First-principles data

Crystal; Symmetry; measured; Functional; Result
CaPb; Pm-3m, No. 221; -; PBE; volume per atom 30.9 A^3/atom
TiCoP; P-62m; -; r²SCAN; formation enthalpy -1.06 eV/atom
UFeB4; Cmmm, No. 65; -; r²SCAN; "maximum local magnetic moment 1.83 μB; magnetisation μ_0M 0.00 T; magnitude of the spin polarization at the Fermi level 0.0 %; ferromagnetic stabilization energy relative to the lowest competing magnetic order -5 meV per magnetic atom"
Na2CdPb; F-43m; volume = 25.22 Å³/atom (diffraction); PBE; volume per atom 26.4 A^3/atom
Ba3In3Ge20; Pm-3n; -; PBEsol; "crystallographic density D_x 5.65 g/cm^3; Fermi-level density of states 0.39 per eV per atom"
MnNiGe; P4/nmm, No. 129; -; r²SCAN+rVV10; formation enthalpy -0.31 eV/atom
Ba4U2Sb3S3; P-6m2, No. 187; -; r²SCAN; "crystallographic density D_x 5.97 g/cm^3; energy above the convex hull of competing phases 44 meV/atom; energy of cohesion 4.58 eV/atom; Fermi-level density of states 0.31 per eV per atom"
RhPd8As; Cmcm; -; PBE; magnetization M 0.00 Bohr magnetons per atom